NaCl-type BaS: theory against experiment

Melting point
- calculated, r²SCAN: 2336 K
- calculated, GGA-PBEsol: 2174 K
- measured: 2227 °C, or 2500 K

Volume
- calculated, GGA-PBE: 33.38 Å³/atom
- calculated, rev-vdW-DF2: 32.38 Å³/atom
- calculated, r²SCAN: 33.16 Å³/atom
- calculated, MACE-MPA-0 (a learned potential that was trained on PBE), at its own relaxed structure and not DFT's: 33.73 Å³/atom
- calculated, PBE0: 32.89 Å³/atom
- calculated, GGA-PBEsol: 31.89 Å³/atom
- calculated, MACE-MPA-0+D3(BJ) (machine-learned potential): 32.75 Å³/atom
- calculated, LDA: 31.04 Å³/atom
- calculated, mBEEF: 33.49 Å³/atom
- calculated, revTPSS: 32.99 Å³/atom
- calculated, PBEsol+D3(BJ): 30.63 Å³/atom
- calculated, HSE: 32.9 Å³/atom
- calculated, rSCAN: 33.3 Å³/atom
- calculated, r2SCAN+rVV10: 32.65 Å³/atom
- measured: 32.58 Å³/atom (diffraction)